Computed values

| formula | symmetry | experiment | functional | result |
|---|---|---|---|---|
| Cu1 Si2 Y1 | Cmcm | - | r²SCAN, from the optical spectrum | Drude plasma energy ħω_p 3.47 eV |
| In1 Pd1 Pr1 | P6̄2m | - | r²SCAN+rVV10 | density 8.63 g/cm^3; decomposition energy ΔEd (compound minus competing phases) -50 meV atom⁻¹; total DOS at the Fermi energy 0.89 per eV per atom |
| CaZnSn | P63mc | - | DFT (PBEsol) | smallest principal value of the phonon-limited resistivity tensor at 300 K 21.79 micro-ohm cm; electrical resistivity anisotropy ratio (max/min) 2.22 |
| half-Heusler ScPtSn | - | ScPtSn (P-62c): volume = 19.13 Å³/atom (diffraction) | DFT (PBEsol) | volume 21.2 Å3/atom |